Benchmark for LiGe2N3 (Cmc21)

Band gap. Calculations give 5.07 eV with DD-RSH-CAM with spin-orbit coupling, 4.42 eV with HSE06+D3(BJ), 4.82 eV with G0W0@r2SCAN, 2.99 eV with LDA, 3.40 eV with SCAN, 4.30 eV with HSEsol, 4.38 eV with HSE06, 4.60 eV with HSE06+D3, 5.07 eV with DD-r2SCANH with spin-orbit coupling, 2.89 eV with PBEsol, 3.48 eV with r²SCAN, 4.88 eV with an optimally tuned hybrid with spin-orbit coupling, 2.71 eV with PBE and 3.48 eV with r2SCAN+rVV10. Experiment gives 4.16 eV and 3.9 eV (powder, diffuse reflectance).